Simulation summary

[RPBE] LaFe2Ge2 [I4/mmm], same cell size and shape as LaFe2Si2: average DOS within approximately ±0.2 eV of the Fermi level = 0.825 states/eV per atom
[MACE-MPA-0+D3(BJ) (machine-learned potential)] LuSi2NbO8 [I-4m2]: VRH shear modulus G = 93.98 GPa, isotropic Young's modulus in the Voigt–Reuss–Hill (VRH) scheme = 245.5 GPa, elastic tensor component C11 = 388.6 GPa, elastic tensor component C12 = 69.97 GPa, elastic tensor component C13 = 135.9 GPa, elastic tensor component C33 = 459.0 GPa
[GW (G₀W₀@PBE)] rock-salt PbTe [Fm-3m]: calculated band gap = 1.08 eV; vs measured: band gap = 0.32 eV (direct)
[DFT-PBEsol] Cs2GeI6 [Fm-3m], -3.6% uniaxial strain along [110]: average volume per atom = 40.0 Å³/atom
[MACE-MPA-0 (machine-learned potential)] LuTlSSe [R3m]: bulk modulus B = 40 GPa
[r2SCAN+D4] CuCdGaO3 [P3m1] (remark: doubtful: the average over energy may be far from the value at the Fermi level itself, and can even change the other way): average DOS within approximately ±0.2 eV of the Fermi level = 0.610 states/eV per atom
[vdW-DF2] PtNi3SnSi [P3m1] (remark: doubtful: it includes the strain energy of another functional's geometry): formation energy from the elements = 0.04 eV/atom
[DFT-PBE] VMnAg5 [Cm], +1.12% shear strain between [010] and [001] (remark: not the ground state): calculated band gap = 0.00 eV
[r2SCAN+D3(BJ)] CuC5N3H4S [P21], at 2 GPa: average volume per atom = 10.3 Å³/atom; vs measured: CuC5N3H4S (P21) at ambient pressure: volume = 12.08 Å³/atom (293 K, diffraction)
[DFT-PBEsol] YSc2Al2N5 [I4mm]: average volume per atom = 11.0 Å³/atom
[PET-OMAD-S (machine-learned potential)] PbSnO3 (lead metastannate) [P4mm] (remark: without LO-TO splitting): highest optical phonon frequency at Γ = 633 cm^-1
[DFT-PBE] ZrIr4Hg [F-43m]: calculated band gap = 0.00 eV
[DFT-r2SCAN] ordered In0.5Ga0.5Se, freestanding sheet (remark: doubtful): E_vac − E_VBM = 6.12 eV
[SevenNet-l3i5+D3(BJ) (machine-learned potential)] Ga6AlN3As4 [R3m], (0001) plane strained biaxially by +2%: strain energy = 6.049 meV/atom, mean in-plane stress (negative in compression) = 2.733 GPa
[r2SCAN+D3(BJ)] TaSnS4 [P-3m1]: formation energy from the elements = -0.72 eV/atom
[DFT-PBEsol] SnGe2SiO8 [Cmmm], uniaxial strain ε = -1% along [100]: calculated smallest direct gap = 1.822 eV
[DFT-r2SCAN] LaBiSc2O6 [P-3m1]: calculated band gap = 1.77 eV
[MACE-MPA-0 (machine-learned potential)] MgZr4O8 [R-3m]: elastic tensor component C44 = 27.76 GPa, Voigt-Reuss-Hill Poisson ratio ν_VRH = 0.321, longitudinal wave velocity of the polycrystalline aggregate = 5.848 km s⁻¹, polycrystalline transverse sound velocity = 3.001 km s⁻¹, Debye temperature from elastic constants = 414.5 K
[PET-OMat-S (machine-learned potential)] MnFeNi2P2 [Pmn21], uniaxial strain ε = +2% along [100]: average volume per atom = 11.2 Å³/atom
[MACE-MPA-0 (machine-learned potential)] FeMoPSb [P3m1]: VRH shear modulus G = 56.50 GPa, isotropic Young's modulus in the Voigt–Reuss–Hill (VRH) scheme = 146.4 GPa, elastic tensor component C11 = 174.2 GPa, elastic tensor component C12 = 65.54 GPa, elastic tensor component C13 = 103.5 GPa, elastic tensor component C33 = 195.3 GPa
[DFT-PBE] In4TeSeS2, freestanding sheet, in-plane uniaxial ε = -2%, ⊥ shortest lattice translation: calculated band gap = 1.45 eV
[DFT-PBEsol] YMn3Nb3Ge6 [P6mm], (0001) plane strained biaxially by +1.6%, remaining dimensions unchanged: average nearest-neighbour interatomic distance = 2.581 angstrom, d_min(Nb–first shell) = 2.734 angstrom, longest Nb–X distance (X = first-shell neighbor) = 2.833 angstrom
[DFT-PBE] HfZr2O6 [Immm], at 4 GPa (remark: doubtful): direction-averaged hole mass mh (harmonic mean) = 0.715 m0
[PBE+D3(BJ)] InAgP2O6 [C2]: formation energy from the elements = -1.53 eV/atom
[DFT (LDA)] NiCu3 [Fm-3m]: average DOS within approximately ±0.2 eV of the Fermi level = 0.395 states/eV per atom, mean Fermi speed = 6.042 10⁵ m/s
[DFT-PBE] C11b Cr2Al [I4/mmm], uniaxial strain ∥ [110]: +2%, transverse dimensions constant: average nearest-neighbour interatomic distance = 2.460 angstrom, d_min(Cr–first shell) = 2.375 angstrom, longest Cr–X distance (X = first-shell neighbor) = 2.412 angstrom
[DFT (LDA)] WMoS2Se2 [Pm] (remark: doubtful: it includes the strain energy of another functional's geometry): formation energy from the elements = -0.87 eV/atom
[DFT-PBEsol] GeSe (germanium(II) selenide), freestanding sheet, +3% uniaxial strain along the shortest lattice vector (remark: doubtful: the k-points may have missed a band edge, or a crossing of bands): E_vac − E_VBM = 4.42 eV
[DFT-PBEsol] Ce2SnO6 [P-3m1]: theoretical density = 7.322 g/cm³, average nearest-neighbour interatomic distance = 2.252 angstrom, lattice parameter along the a axis = 3.749 angstrom, cell length c = 9.220 angstrom, ⟨d⟩ from the Sn site to its 2 NNs = 2.173 angstrom
[DFT (LDA)] Fe5Ni3 [Cmmm], -1.2% biaxial strain in the (100) plane: longest Fe–X distance (X = first-shell neighbor) = 2.463 angstrom, lattice strain perpendicular to the (100) planes = 0.658 %
[PET-OMat-S (machine-learned potential)] Mo3Ru3Ge2Si [P-6]: bulk modulus B = 225 GPa
[PBE+D3(BJ)] ZrTiN2Br2 [Pmm2] (remark: doubtful): εs = 42.7